How well do first-principles methods describe Ni2Si(P2O7)2 (C2/c)?

Volume: calculated: r²SCAN+U 11.75 Å³/atom | expt.: 11.64 Å³/atom (295 K, diffraction)